Simulation summary

formula; space group; method; average volume per atom [Å^3/atom]; measured
AuS2Br; C2221; HSE06+D3; 27.0; -
Ag2Se (disilver selenide); Pn-3m; TM; 29.3; Ag2Se (P212121): volume 19.80 Å³/atom (diffraction)